optB88-vdW gives a (100)-oriented PtSnTe surface (Pca21) (9.7 Å thick) (remark: doubtful: it includes the strain energy of another functional's geometry) a surface energy of 1.01 J/m2.
PBEsol+DMFT gives Hf_{Sc} in ScMn2Ga4 (I4/mmm) (site fraction 1/4) a largest lasting moment of a d shell in the paramagnet of 2.045 μB and a largest instantaneous moment of a d shell of 2.710 μB.
HSE06 gives CuAg3Cd2I8 (C2) a computed band gap of 2.80 eV.
optB86b-vdW predicts that Cl substituting for O (2-fold site) in KLiSO4 (P63) (1 in 24) has a computed widest gap near the Fermi level of 2.827 eV and a computed gap between filled and empty levels of 0.879 eV.
HSE06 gives a (110) surface slab of Sr2Sn2Bi (about 9 Å thick, orientation given in the ordered crystal's axes, with cadmium in place of the outermost tin) (remark: doubtful) a density of states within about 0.2 eV of the Fermi level of 0.478 states/eV per atom.
HSE06 predicts that Zn_{Fe} in Rh2O3(II)-type Fe2O3 (site fraction 1/16) (remark: doubtful: it includes the strain energy of another functional's geometry) has a substitution energy of 2.05 eV.
r²SCAN predicts that neutral Se_{In} in a sheet of InSbSSe2 (35-atom simulation cell) has a height between the outermost atoms of 6.557 Å, a mean outward shift of the defect site's first shell of neighbours of 0.170 Å and a largest shift of a host atom of 0.240 Å.
r²SCAN gives a (001)-oriented YSc2Te4 surface (C2/m) (19.2 Å thick) a mean distance to the nearest neighbour of 2.869 Å, a distance between the film's outermost nuclei of 18.93 Å and a shortest distance between two atoms of 2.653 Å.
WC gives a (311)-oriented alpha′-Ag3In surface (5.0 Å thick) a work function of 4.24 eV.
r²SCAN gives S_{O} in MgLa2YO (P4/mmm) (site fraction 1/6) (remark: doubtful) a substitution energy of 2.31 eV.
SevenNet-l3i5 (machine-learned potential) gives Si substituting for Ge in PdNiGe (P4/nmm) (1 in 8) a substitution energy of -0.64 eV.
r²SCAN gives KAuSe2 (P4/mbm) a lattice constant a of 7.777 Å and a lattice constant c of 3.694 Å. Measurements on it find a = 7.699, c = 3.665 Å (diffraction).
vdW-DF-cx predicts that C_{O} (site 3 of 4) in monoclinic LaTaO4 (doped with 6.25% carbon) has a net spin moment of the cell of 2 μB and a largest spin moment on one atom of 0.667 μB.
PBEsol gives a (10-10)-oriented Pd2AgZn6 surface (P-62m) (6.4 Å thick) a density of states within about 0.2 eV of the Fermi level of 0.393 states/eV per atom.
PBEsol predicts that MnPt4Pd3 (I4/mmm) has a volume of 14.6 Å³/atom.
PBEsol predicts that CrPd5P (P4/mmm) has a lattice constant a of 3.872 Å and a lattice constant c of 6.748 Å.
HSE06 gives a neutral Sr vacancy in SrInP (P3m1) (27-atom cell, from the pure elements) (remark: doubtful: it includes the strain energy of another functional's geometry) a formation energy of 3.73 eV.
SG4 predicts that Li4Ge2S3O3 (P1) (remark: doubtful: it includes the strain energy of another functional's geometry) has an energy of mixing from Li2GeO3 and Li2GeS3 in the Imm2 structure of 123.7 meV/atom.
HSE12s predicts that a (100)-oriented α-VIr surface (Cmmm) (11.5 Å thick) has a density of states within about 0.2 eV of the Fermi level of 0.609 states/eV per atom.
r²SCAN gives CaAl2S4 (I422) a lattice constant a of 7.240 Å and a lattice constant c of 5.879 Å.
r2SCAN+SOC gives neutral H_{i} in BaCa4Zn (P4/mmm) (24-atom cell, μi = μi(pure element)) (remark: doubtful: it includes the strain energy of another functional's geometry) a formation energy of -0.84 eV.
BEEF-vdW gives Sc_{Y} in Y2ZrN3 (I4/mmm) (site fraction 1/10) a density of states within about 0.4 eV of the Fermi level of 0.194 states/eV per atom.
r2SCAN+SOC gives a (0001)-oriented Pt2AuTe3 surface (P-3m1) (10.2 Å thick) a work function of 4.89 eV.
r²SCAN predicts that the (100) surface of InGa3AlP5 (Imm2) (7.8 Å film) has an ionization energy of 5.53 eV.
PET-OMat-S (machine-learned potential) gives Hf2TiNi2 (Immm) a lowest optical phonon at the zone centre (negative if imaginary) of 81.41 cm⁻¹.
MS-B86bl predicts that neutral Mg_{Sr} (site 1 of 2) in Sr3Mg3Ga8 (C2/m) (28-atom simulation cell) has a density of states within about 0.4 eV of the Fermi level of 0.325 states/eV per atom.
PBEsol predicts that neutral v_{Sr} (3-fold site) in Sr2HgPBi (P21/m) (30-atom cell, μi = μi(pure element)) (remark: doubtful: it relaxed to a cell whose proportions differ from the given one's by over 8%) has a formation energy of 4.11 eV.
r2SCAN+rVV10 predicts that Na substituting for Ni in Ni2In3 (P-3m1) (1 in 12) has a density of states within about 0.4 eV of the Fermi level of 0.332 states/eV per atom.
r²SCAN predicts that MgCd2ZnTe2S2 (Cmm2) (remark: doubtful) has a hole mass (harmonic mean over directions) of 0.331 m_e.
r²SCAN gives Sn_{P} (site 3 of 3) in Ga6Al2N5P3 (Cm) (site fraction 1/6) (remark: doubtful: the k-mesh, or the interpolation on it, may be too coarse) a density of states within about 0.4 eV of the Fermi level of 0.063 states/eV per atom.
r²SCAN predicts that a (11-20)-oriented SrCuBi surface (R3m) (4.6 Å thick) has a density of states within about 0.2 eV of the Fermi level of 0.103 states/eV per atom.
HSE06 predicts that Pd2Sn4Sb (R-3m) has a computed band gap of 0.00 eV.